Benchmark for PrRu4P12 (Im-3)

Lattice constant a
- calculated, LAK: 8.136 Å
- calculated, PBE0: 8.026 Å
- calculated, PBEsol: 8.009 Å
- calculated, BLYP: 8.26 Å
- calculated, HSE06: 8.028 Å
- calculated, r²SCAN+D4: 8.056 Å
- calculated, r²SCANh: 8.052 Å
- calculated, B3LYP: 8.159 Å
- calculated, PBE: 8.105 Å
- calculated, LDA: 7.986 Å
- calculated, rVV10: 8.189 Å
- calculated, revTPSS: 8.039 Å
- calculated, r²SCAN+rVV10: 8.062 Å
- calculated, r2SCAN: 8.076 Å
- expt.: 8.049 Å (skutterudite)

Bulk modulus
- calculated, PBEsol: 180 GPa
- calculated, MS2: 177 GPa
- calculated, HSE06+D3: 202 GPa
- calculated, HSEsol: 196 GPa
- calculated, r2SCAN: 174 GPa
- calculated, vdW-DF3-opt2: 168 GPa
- calculated, PBE0: 187 GPa
- calculated, revPBE+D3: 186 GPa
- calculated, r²SCANh: 182 GPa
- calculated, optB88-vdW: 157 GPa
- calculated, r²SCAN+rVV10: 178 GPa
- calculated, r²SCAN+D3: 181 GPa
- calculated, HSE06: 186 GPa
- calculated, LDA: 186 GPa
- expt.: 207 GPa (give or take 12, at room temperature, by x-ray diffraction under pressure, on a powder)